{"formula": "Mo5V2S13", "sg": "R3, No. 146", "xc": "r2SCAN", "largest atomic magnetic moment [μ_B]": 1.98, "μ_0M_s [T]": 0.00, "energetic preference for ferromagnetism over the lowest-lying alternative ordering [meV per magnetic atom]": -7.2}
{"formula": "UIn5", "sg": "Cmmm", "xc": "r2SCAN", "largest atomic magnetic moment [μ_B]": 2.73, "μ_0M_s [T]": 0.00, "spin polarization ratio at the Fermi energy (absolute value) [%]": 0.0, "energetic preference for ferromagnetism over the lowest-lying alternative ordering [meV per magnetic atom]": -16.8}
{"formula": "Sr5La7Cu12O36", "sg": "P-42m", "xc": "r2SCAN", "largest atomic magnetic moment [μ_B]": 0.33, "μ_0M_s [T]": 0.00, "spin polarization ratio at the Fermi energy (absolute value) [%]": 0.0, "energetic preference for ferromagnetism over the lowest-lying alternative ordering [meV per magnetic atom]": -6}
{"formula": "VIrGe", "sg": "Pnma", "xc": "r2SCAN", "largest atomic magnetic moment [μ_B]": 1.92, "μ_0M_s [T]": 0.00, "spin polarization ratio at the Fermi energy (absolute value) [%]": 0.0, "energetic preference for ferromagnetism over the lowest-lying alternative ordering [meV per magnetic atom]": -105}
{"formula": "Ga7Fe13Mn5Ge3", "sg": "Pmm2, No. 25", "xc": "r2SCAN", "largest atomic magnetic moment [μ_B]": 3.35, "spin polarization ratio at the Fermi energy (absolute value) [%]": 14, "energetic preference for ferromagnetism over the lowest-lying alternative ordering [meV per magnetic atom]": 6}
{"formula": "NiS2", "sg": "Pnnm, No. 58", "xc": "r2SCAN", "largest atomic magnetic moment [μ_B]": 1.28, "μ_0M_s [T]": 0.00, "energetic preference for ferromagnetism over the lowest-lying alternative ordering [meV per magnetic atom]": -133, "lab value": "NiS2 (phase not stated): ordered moment = 1.17 μB (for Ni, antiferromagnetic phase)"}
{"formula": "TaAsS2", "sg": "R-3m, No. 166", "xc": "r2SCAN", "remark": "the magnetic order is undecided", "largest atomic magnetic moment [μ_B]": 0.32, "μ_0M_s [T]": 0.09, "spin polarization ratio at the Fermi energy (absolute value) [%]": 61, "energetic preference for ferromagnetism over the lowest-lying alternative ordering [meV per magnetic atom]": 0.0}
{"formula": "ThFe2Si2", "sg": "I4/mmm", "xc": "r2SCAN", "largest atomic magnetic moment [μ_B]": 2.31, "μ_0M_s [T]": 0.00, "spin polarization ratio at the Fermi energy (absolute value) [%]": 0.0, "energetic preference for ferromagnetism over the lowest-lying alternative ordering [meV per magnetic atom]": -43}
{"formula": "Ba2RhIr3", "sg": "R-3m", "xc": "r2SCAN", "largest atomic magnetic moment [μ_B]": 0.15, "μ_0M_s [T]": 0.04, "spin polarization ratio at the Fermi energy (absolute value) [%]": 12, "energetic preference for ferromagnetism over the lowest-lying alternative ordering [meV per magnetic atom]": 0.0}
{"formula": "EuO", "sg": "Fm-3m", "xc": "r2SCAN", "largest atomic magnetic moment [μ_B]": 6.65, "μ_0M_s [T]": 2.53, "spin polarization ratio at the Fermi energy (absolute value) [%]": 84, "energetic preference for ferromagnetism over the lowest-lying alternative ordering [meV per magnetic atom]": 43, "lab value": "ordered moment = 6.9 μB (rock salt, for Eu), saturation magnetisation = 2.41 T (at low temperature)"}
{"formula": "rock-salt CrN", "xc": "r2SCAN", "largest atomic magnetic moment [μ_B]": 2.33, "μ_0M_s [T]": 0.00, "energetic preference for ferromagnetism over the lowest-lying alternative ordering [meV per magnetic atom]": -249, "lab value": "ordered moment = 2.4 μB (for Cr, in the orthorhombic phase below the Néel point, by neutron diffraction)"}
{"formula": "FeEuF6", "sg": "R-3, No. 148", "xc": "r2SCAN", "largest atomic magnetic moment [μ_B]": 5.93, "μ_0M_s [T]": 0.98, "energetic preference for ferromagnetism over the lowest-lying alternative ordering [meV per magnetic atom]": 4}
{"formula": "Al5Ga2Zn2V3", "sg": "I4/mmm, No. 139", "xc": "r2SCAN", "remark": "the magnetic order is undecided", "largest atomic magnetic moment [μ_B]": 0.97, "μ_0M_s [T]": 0.14, "spin polarization ratio at the Fermi energy (absolute value) [%]": 88, "energetic preference for ferromagnetism over the lowest-lying alternative ordering [meV per magnetic atom]": 4}
{"formula": "Ni7Ba12", "sg": "R-3m, No. 166", "xc": "r2SCAN", "remark": "the magnetic order is undecided", "largest atomic magnetic moment [μ_B]": 0.68, "μ_0M_s [T]": 0.06, "spin polarization ratio at the Fermi energy (absolute value) [%]": 0.0, "energetic preference for ferromagnetism over the lowest-lying alternative ordering [meV per magnetic atom]": 2}
{"formula": "SnVCo2", "sg": "Fm-3m, No. 225", "xc": "r2SCAN", "largest atomic magnetic moment [μ_B]": 1.20, "μ_0M_s [T]": 0.66, "spin polarization ratio at the Fermi energy (absolute value) [%]": 100, "energetic preference for ferromagnetism over the lowest-lying alternative ordering [meV per magnetic atom]": 82, "lab value": "saturation moment per atom = 0.302 μB (L2_1 Heusler)"}
{"formula": "AlNi2Gd2", "sg": "Immm, No. 71", "xc": "r2SCAN", "remark": "the magnetic order is undecided", "largest atomic magnetic moment [μ_B]": 7.14, "μ_0M_s [T]": 0.00, "spin polarization ratio at the Fermi energy (absolute value) [%]": 0.0, "energetic preference for ferromagnetism over the lowest-lying alternative ordering [meV per magnetic atom]": -2}
{"formula": "Pt2K", "sg": "P6/mmm, No. 191", "xc": "PBE", "largest atomic magnetic moment [μ_B]": 0.37, "μ_0M_s [T]": 0.12, "spin polarization ratio at the Fermi energy (absolute value) [%]": 48, "energetic preference for ferromagnetism over the lowest-lying alternative ordering [meV per magnetic atom]": 0.0}
{"formula": "Pb2Zr2C", "sg": "P-3m1, No. 164", "xc": "r2SCAN", "remark": "the magnetic order is undecided", "largest atomic magnetic moment [μ_B]": 0.04, "μ_0M_s [T]": 0.03, "spin polarization ratio at the Fermi energy (absolute value) [%]": 39}
{"formula": "AlIr2Si", "sg": "I4/mmm, No. 139", "xc": "r2SCAN", "remark": "the magnetic order is undecided", "largest atomic magnetic moment [μ_B]": 0.24, "μ_0M_s [T]": 0.00, "spin polarization ratio at the Fermi energy (absolute value) [%]": 0.0, "energetic preference for ferromagnetism over the lowest-lying alternative ordering [meV per magnetic atom]": -0.5}
{"formula": "Co2Sm3Ge4", "sg": "C2/m, No. 12", "xc": "r2SCAN", "remark": "4f moments left out", "largest atomic magnetic moment [μ_B]": 1.30, "μ_0M_s [T]": 0.00, "spin polarization ratio at the Fermi energy (absolute value) [%]": 0.0, "energetic preference for ferromagnetism over the lowest-lying alternative ordering [meV per magnetic atom]": -36}
{"formula": "AcTe", "sg": "Pm-3m, No. 221", "xc": "r2SCAN+rVV10", "largest atomic magnetic moment [μ_B]": 0.29, "μ_0M_s [T]": 0.12, "spin polarization ratio at the Fermi energy (absolute value) [%]": 0.0, "energetic preference for ferromagnetism over the lowest-lying alternative ordering [meV per magnetic atom]": 40}
{"formula": "LaZrSn", "sg": "I4/mmm", "xc": "r2SCAN+rVV10", "largest atomic magnetic moment [μ_B]": 0.70, "μ_0M_s [T]": 0.24, "spin polarization ratio at the Fermi energy (absolute value) [%]": 17, "energetic preference for ferromagnetism over the lowest-lying alternative ordering [meV per magnetic atom]": 61}
{"formula": "Li2URh2", "sg": "I4/mmm", "xc": "r2SCAN", "remark": "the magnetic order is undecided", "largest atomic magnetic moment [μ_B]": 1.64, "μ_0M_s [T]": 0.22, "spin polarization ratio at the Fermi energy (absolute value) [%]": 42, "energetic preference for ferromagnetism over the lowest-lying alternative ordering [meV per magnetic atom]": 1}
{"formula": "Heusler SnTiCo2", "sg": "Fm-3m, No. 225", "xc": "r2SCAN", "largest atomic magnetic moment [μ_B]": 1.25, "μ_0M_s [T]": 0.42, "spin polarization ratio at the Fermi energy (absolute value) [%]": 100, "energetic preference for ferromagnetism over the lowest-lying alternative ordering [meV per magnetic atom]": 123, "lab value": "ordered moment = 1.03 μB (for Co, Moment per Co), saturation moment per atom = 0.5275 μB"}
{"formula": "LaScGe", "sg": "I4/mmm", "xc": "r2SCAN+rVV10", "largest atomic magnetic moment [μ_B]": 0.26, "μ_0M_s [T]": 0.15, "spin polarization ratio at the Fermi energy (absolute value) [%]": 60}
{"formula": "Al2NiFe", "sg": "Fm-3m, No. 225", "xc": "r2SCAN", "largest atomic magnetic moment [μ_B]": 1.50, "μ_0M_s [T]": 0.00, "spin polarization ratio at the Fermi energy (absolute value) [%]": 0.0, "energetic preference for ferromagnetism over the lowest-lying alternative ordering [meV per magnetic atom]": -107}
{"formula": "NiRuP", "sg": "P-62m", "xc": "r2SCAN", "remark": "the magnetic order is undecided", "largest atomic magnetic moment [μ_B]": 0.33, "μ_0M_s [T]": 0.00, "spin polarization ratio at the Fermi energy (absolute value) [%]": 0.0, "energetic preference for ferromagnetism over the lowest-lying alternative ordering [meV per magnetic atom]": -1.7}
{"formula": "NiSe2", "sg": "P2/m", "xc": "r2SCAN+rVV10", "largest atomic magnetic moment [μ_B]": 0.80, "μ_0M_s [T]": 0.00, "spin polarization ratio at the Fermi energy (absolute value) [%]": 0.0}
{"formula": "Ni3Eu2Sb4", "sg": "P-4m2, No. 115", "xc": "r2SCAN", "largest atomic magnetic moment [μ_B]": 6.81, "μ_0M_s [T]": 0.00, "spin polarization ratio at the Fermi energy (absolute value) [%]": 0.0, "energetic preference for ferromagnetism over the lowest-lying alternative ordering [meV per magnetic atom]": -9}
{"formula": "AlEuSiH", "sg": "P3m1, No. 156", "xc": "r2SCAN", "remark": "the magnetic order is undecided", "largest atomic magnetic moment [μ_B]": 6.62, "μ_0M_s [T]": 1.16, "spin polarization ratio at the Fermi energy (absolute value) [%]": 13, "energetic preference for ferromagnetism over the lowest-lying alternative ordering [meV per magnetic atom]": 1}
{"formula": "MgCa2Ge2", "sg": "P4/mbm, No. 127", "xc": "r2SCAN", "largest atomic magnetic moment [μ_B]": 0.04, "μ_0M_s [T]": 0.04, "spin polarization ratio at the Fermi energy (absolute value) [%]": 21, "energetic preference for ferromagnetism over the lowest-lying alternative ordering [meV per magnetic atom]": 13}
{"formula": "NiCuO3", "sg": "R-3, No. 148", "xc": "r2SCAN", "largest atomic magnetic moment [μ_B]": 0.77, "μ_0M_s [T]": 0.26, "spin polarization ratio at the Fermi energy (absolute value) [%]": 100}